Calculated properties

Ba4Hf3O10 (I4/mmm), +1.5% shear strain between [100] and [001]
functional: PBEsol
remark: without LO-TO splitting
highest-frequency Γ mode without LO–TO splitting: 709 1/cm

Ca2LaSc (P4mm)
functional: PBEsol
(ρλ)_ab: 35.12 10⁻¹⁶ Ω m²
ρλ along the c-axis: 40.66 10⁻¹⁶ Ω m²
Poisson's ratio from the Hill-averaged bulk and shear moduli: 0.268
longitudinal acoustic velocity (polycrystalline average): 3.697 km/s
vt (polycrystal): 2.082 km/s
θD from elastic constants: 212.3 K

VTiRh6 (P4/mmm)
functional: PET-MAD-S 1.6 (machine-learned potential)
volume: 14 A^3/atom

Ta2O5 (Pmmn), (001) in-plane biaxial strain of -1%
functional: TM
computed lowest direct bandgap: 3.384 eV
experiment: unstrained Ta2O5 (Amm2): band gap 4.0 eV (powder, diffuse reflectance)

Ti3W3Si4 (Amm2)
functional: PBEsol
intrinsic resistivity at 300 K: 64 μΩ cm

TiWNiAl (F-43m)
functional: SCAN
density of states within about 0.2 eV of the Fermi energy: 1.199 states/eV per atom
average band velocity magnitude at EF: 2.303 10⁵ m/s

BaSrHfPtO6 (Cm)
functional: r2SCAN+D3(BJ)-ATM
remark: doubtful
me*: 0.46 m_0

Ti3VW2Rh3Ga3 (Imm2)
functional: HISS
remark: not the ground state
volume: 15 A^3/atom

RbNaMg2P2 (P4mm)
functional: PET-OMat-S (machine-learned potential)
remark: without LO-TO splitting
highest-frequency Γ mode without LO–TO splitting: 342 1/cm

HfZrSe2Te2 (Cm), +3% biaxial strain in the (100) plane, other dimensions held
functional: HSE06+D3(BJ)
computed energy band gap: 0.4 eV

V7Ru (Im-3m)
functional: MACE-MPA-0 (machine-learned potential)
lowest ω_opt(Γ) (< 0 if imaginary): 166.8 1/cm

GaAlB3N5 (R3m), at 5 gigapascals
functional: r2SCAN
relative change in volume ΔV/V0: -1.745 %

LiHf2N3 (P-3m1)
functional: PET-OMAD-S (machine-learned potential)
lowest ω_opt(Γ) (< 0 if imaginary): 70.61 1/cm

Ag4AuSn (C2)
functional: PBEsol
enthalpy of formation: -0.1 eV per atom

Cu2P (Fm-3m)
functional: r2SCAN-L
density of states within about 0.4 eV of the Fermi energy: 0.422 states/eV per atom

ZnTe (P6422), uniaxial strain ε = +2.25% along [0001]
functional: HSE06
computed lowest direct bandgap: 1.445 eV
elastic strain energy: 2.904 meV per atom
σ (uniaxial, tension positive): 1.599 GPa
experiment: unstrained ZnTe (F-43m): band gap 2.26 eV (bulk)